Calculated properties

formula; symmetry; case; theory; remark; result; experiment
UPtAl(10-10); #189; 11.9 Å film; DFT-LDA; -; work function Φ 3.36 eV; -
CaAg5In; #119; -; r²SCAN; -; "a 7.170 Å; c 5.496 Å"; -
RuCoNi2(11-20); #166; 3.8 Å film; HSE; -; net spin moment 1.52 μB/atom; -
YLuNi2In4; #38; -; r²SCAN; -; incompressibility 92 GPa; -
MgPtAs(110); #216; 8.6 Å film; HSE; -; D(E) averaged from about 0.2 eV below to about 0.2 eV above EF 0.315 states/eV per atom; -
Sc3ZrSn2; P-4m2; -; HSE; doubtful: the average over energy may be far from the value at the Fermi level itself, and can even change the other way; D(E) averaged from about 0.4 eV below to about 0.4 eV above EF 0.549 states/eV per atom; -
Au6CuIn2; P42/mnm; (001) surface, 6.0 Å film; r²SCAN; doubtful; D(E) averaged from about 0.2 eV below to about 0.2 eV above EF 0.347 states/eV per atom; -
YScAu2Ge2; P3m1; (11-20) surface, 4.4 Å film; PET-MAD-S 1.6 (machine-learned potential); -; specific surface energy 1.25 J m-2; -
ZnAl6SnN8; P-42m; Pb substituting for Al (site 3 of 3), 1 in 12; r²SCAN+rVV10; doubtful: the moment doesn't fit the electron count, so bands are partly filled on this k-mesh; "cell spin magnetic moment 0.778 μ_B; largest atomic spin magnetic moment 0.130 μ_B"; -
RhPt3Al4; R3; Zn substituting for Pt, 1 in 12; HISS; -; D(E) averaged from about 0.4 eV below to about 0.4 eV above EF 0.280 states/eV per atom; -
body-centered cubic vanadium metal(111); -; 16.2 Å film; GGA-PBEsol; -; specific surface energy 3.00 J m-2; V (bcc, Im-3m): mean surface energy = 2.5 J/m²
LaAg6Al2; #123; neutral La monovacancy (V_{La}), 36-atom cell; GGA-PBEsol; -; D(E) averaged from about 0.4 eV below to about 0.4 eV above EF 0.426 states/eV per atom; -
Hf3Ti2C2N3; #44; -; r²SCAN+SOC; doubtful: it includes the strain energy of another functional's geometry; formation energy per atom -1.61 eV/atom; -
SrCd2SbBi; #8; -; r²SCAN; -; D(E) averaged from about 0.4 eV below to about 0.4 eV above EF 0.047 states/eV per atom; -
La2Sc2HfZrPt4; #21; -; GGA-PBEsol; -; incompressibility 116 GPa; -
La2Rh3Zn(10-10); #194; 14.5 Å film; rev-vdW-DF2; -; theoretical energy band gap 0.00 eV; -
CeOBiS2; P4/nmm; (101) surface, 7.8 Å film; GGA-PBEsol; -; "mean nearest-neighbour distance 2.488 Å; separation of the film's two opposite outermost atomic planes 6.246 Å; shortest interatomic distance d_min 2.082 Å"; -
Cd4SiSe6; #9; Sb substitutional on Si (Sb_{Si}), 1 in 4; OFR2; doubtful: it includes the strain energy of another functional's geometry; substitutional energy 1.93 eV; -
Li2ZnSi(0001); #194; 12.2 Å film; HSE; doubtful: it includes the strain energy of another functional's geometry; specific surface energy 0.41 J m-2; -
MgYCo4; #216; -; GGA-PBEsol; -; "D(E) averaged from about 0.4 eV below to about 0.4 eV above EF 1.156 states/eV per atom; spin polarization around the Fermi energy -59.39 %; largest atomic spin magnetic moment 1.298 μ_B"; ordered moment = 1 μB (for Co, spontaneous magnetization per Co atom)
Pb2SeO4F2(110); #15; 8.7 Å film; r²SCAN+rVV10; -; specific surface energy 0.43 J m-2; -
La2Ir4AsP3; #115; Ga substitutional on As (Ga_{As}), 1 in 4; HSE; doubtful: it includes the strain energy of another functional's geometry; substitutional energy 0.39 eV; -
WC-type molybdenum mononitride; #187; Br substitutional on N (Br_{N}), 12.5% Br; PBEsol+DMFT; -; "largest persistent d-electron local moment in the paramagnet 0.121 μ_B; max. d-shell μ_inst 1.730 μ_B"; -
Ag5Sn; #155; -; AM05; -; formation energy per atom -0.04 eV/atom; -
La3P2; R-3m; (11-20) surface, 4.1 Å film; WC; -; work function Φ 1.53 eV; -
V3Pt2; Fmmm; -; r²SCAN; -; "a 3.773 Å; lattice parameter b 3.777 Å; c 19.67 Å; mass density 12.87 g cm⁻³; mean nearest-neighbour distance 2.669 Å; average distance between Pt and its 12 nearest neighbours 2.702 Å"; -
YSc5P6(010); #12; 5.6 Å film; vdW-DF; -; D(E) averaged from about 0.2 eV below to about 0.2 eV above EF 0.476 states/eV per atom; -
RaS2(010); #15; 9.6 Å film; HSE12s; -; ionization energy 4.89 eV; -
Ti4NbNi3Ge4; #6; Au substitutional on Ni (Au_{Ni}) (3-fold site), 1 in 6; WC; doubtful: it includes the strain energy of another functional's geometry; substitutional energy 0.61 eV; -
TlInSc2O4; #8; -; HSE; -; ΔH_mix relative to TlScO2 (Ima2) and InScO2 (Ima2) -6.479 meV per atom; -
Y2C3N6; #12; -; GGA-PBEsol; -; εs 11.2; -
Hf2Mn3Fe; P63/mmc; (10-10) surface, 4.2 Å film; GGA-PBEsol; -; specific surface energy 2.79 J m-2; -